Computed values

crystal, symmetry, functional, mean atomic volume [Å^3/atom], measured
CsAgCdTeSe, Pnma, HSE06+D3, 28.9, -
Li2Ni5TiO8, Immm, r2SCAN meta-GGA, 8.9, -
Ti₁₂Ir₃Si, No. 202, DFT (PBEsol), 15.2, -
RbKZrTe3, C2/m, r2SCAN+rVV10, 36.0, -
GaSbO₄ (gallium antimonate), No. 14, r2SCAN meta-GGA, 10.8, -
Cd3MnO4, Cmmm, r2SCAN+U, 12.6, -
K₂SnSbCl, No. 156, r2SCAN+rVV10, 33.8, -
Ta₄CoSi, No. 125, r2SCAN meta-GGA, 15.7, -
HfNbN2, P63/mmc, r2SCAN meta-GGA, 11.2, -
CsGaP₂, No. 67, r2SCAN meta-GGA, 27.9, -
PdAu₃H, No. 166, r2SCAN meta-GGA, 14.3, -
AgNiCoO₄, No. 31, HSEsol, 11.4, -
HfNb₃C₄, No. 164, DFT (PBEsol), 11.3, -
Ra₂LuNbO₆, No. 225, PBE0, 15.1, -
ScTa₄C₄, No. 87, DFT (PBEsol), 12.3, -
NaHoTe₂, No. 166, r2SCAN+rVV10, 30.8, -
LiGaAl2O5, Ima2, r2SCAN meta-GGA, 10.4, -
Y₂InH, No. 129, r2SCAN meta-GGA, 22.0, -
ScNbB₄, No. 191, r2SCAN meta-GGA, 9.5, -
MnO₂ (manganese dioxide), No. 60, HSE06 hybrid DFT, 9.0, MnO2 (P42/mnm): volume 9.25 Å³/atom (diffraction)
Tl₄HgZn₅Te₈, No. 5, r2SCAN meta-GGA, 30.1, -
Mg₁₃GeO₁₂, No. 166, r2SCAN meta-GGA, 9.9, -
Y4Cr2NbSbO14, C2/m, r2SCAN+U, 12.0, -
Ac₂AsI₂, No. 166, DFT-LDA, 37.2, -